compound  space group  method  remark  result  experiment
BaMg2Sb2(0001) with a CaO(100) overlayer  -  r2SCAN+rVV10  -  work of separation 0.774 J/m²; shortest distance across 2.02 Å; interface dipole -1.63 eV  -
R-3m TlBiTe2(10-14) on P-4m2 CdZnTe2(100) [zincblende (110)]  -  r2SCAN+rVV10 with HSE06 band edges  -  valence offset (film less substrate) 0.0834 eV; conduction offset (film less substrate) -1.25 eV  -
Co2FeAl(100) with a ScSe(100) overlayer  -  r2SCAN+rVV10  -  work of separation 2.50 J/m²; shortest distance across 2.43 Å; contact potential -1.30 eV  -
HfO2(011) [Pbca] covered by BiTaO4(010)  -  r2SCAN+rVV10 with HSE06 band edges  -  valence offset (film less substrate) 0.502 eV; conduction offset (film less substrate) -1.29 eV  -
Mo on top of Ga2AsSb(110)  -  r2SCAN with HSE06 band edges  this method failed a lab check: a barrier's change between two contacts on one III–V crystal; this method failed a lab check: a barrier's change between two nitrides or other such compounds on Si or Ge  electron barrier 0.0553 eV; hole barrier 0.356 eV  -
SrN6(011) with an InGaAs2(100) [zincblende (110)] overlayer  -  r2SCAN+rVV10  -  work of separation 0.581 J/m²; shortest distance across 2.14 Å; interface dipole 0.615 eV  -
Mn4Al11  P-1  r²SCAN  -  energy of formation -0.2 eV/atom  formation enthalpy = -318.1 kJ/mol
SnO2(110) with a TiN(100) overlayer  -  r2SCAN+rVV10  this method failed a lab check: work of separation  work of separation 1.84 J/m²  -
TiO2(100) [P42/mnm] with a BaHCl(001) overlayer  -  r2SCAN+rVV10  -  work of separation 0.670 J/m²; shortest distance across 2.68 Å; interface dipole -0.899 eV  -
Ag(111)–polar orthorhombic hafnia-type ZrO2(100) interface  -  r2SCAN+rVV10  this method failed a lab check: a work of adhesion's change between two substrates  work of separation 0.670 J/m²; work of adhesion (at most twice the metal's surface energy) 0.672 J/m²; contact angle 117 degrees  Ag on ZrO2: work of adhesion = 0.43 J/m² (liquid metal)
Al(111)/single-layer HfS2 junction  -  r2SCAN+rVV10 with HSE06 band edges  this method failed a lab check: a barrier's change between two contacts, against spectra  electron barrier 0.290 eV; hole barrier 1.76 eV  -
ScAl3(100) with a RuO2(110) overlayer  -  r2SCAN+rVV10  -  work of separation 4.36 J/m²; shortest distance across 1.80 Å; contact potential 1.77 eV  -
Nb3Ge on top of Si(001)  -  r²SCAN  -  interface energy 0.593 J/m²  -
CaZnOS (calcium zinc oxysulfide)  P63mc  HSE06  -  complexity factor of the holes in HSE06 1.2; hole mass in HSE06, in the lightest direction 0.76 mₑ; hole mass in HSE06, in the heaviest direction 3.14 mₑ; least vertical distance from the holes' band to the next, near its edge, in HSE06 0.05 eV; assured complexity factor of the holes in HSE06 1.2; assured density-of-states mass of the holes in HSE06 1.12 mₑ  -
WSi2 on top of InP(110)  -  r2SCAN with HSE06 band edges  this method failed a lab check: a barrier's change between two contacts on one III–V crystal; this method failed a lab check: a barrier's change between two nitrides or other such compounds on Si or Ge  electron barrier 0.198 eV; hole barrier 1.14 eV  -
Sr3Ti2O7(001) with a NaCl(100) overlayer  -  r2SCAN+rVV10  -  work of separation 0.906 J/m²; shortest distance across 2.41 Å; interface dipole 1.32 eV  -